DFT results

formula  symmetry  case  theory  theoretical band-gap energy [eV]  expt.
In3AlN4  No. 160  -  HSE06 hybrid DFT  1.11  -
VNbC2  P-6m2  -  WC  0.00  -
Ba2ZrSnO6  Fm-3m  +2% biaxial strain in the (001) plane  HSE06@PBE  5.15  unstrained BaZr0.5Sn0.5O3 (alloy, Pm-3m): band gap 4.2 eV (UV-vis diffuse reflectance at room temperature)
TiSn3S8  No. 6  +1.6% biaxial strain in the (001) plane, other dimensions held  PBE+D3(BJ)  0.00  -
magnesium titanium trioxide  No. 12  +2% biaxial strain in the (001) plane  rSCAN  3.15  unstrained MgTiO3 (geikielite, R-3): band gap 3.7 eV
InAlSb2  P3m1  +2.4% biaxial strain in the (0001) plane  HSE06 hybrid DFT  0.59  -
MgZnO2  No. 156  -  r²SCAN+D4  2.29  MgZnO2 (alloy, P63mc): band gap 4.5 eV (film)
common salt  -  -  HSE06@PBE  6.49  band gap 8.8 eV (single crystal, approximate, from Wannier-Mott exciton series limit)
δ-titanium(II) hydride  No. 225  -  PBEsol+SOC  0.00  band gap 0 eV (metallic, no gap)
α-cesium trichlorochromate(II)  -  spins ferromagnetic  DFT-LDA  0.00  -
HfZr3O8  Pmm2  -0.8% biaxial strain in the (100) plane  DFT (PBE)  4.11  -
Co3Ni2Si10  No. 71  -1% biaxial strain in the (001) plane  DFT (PBEsol)  0.00  -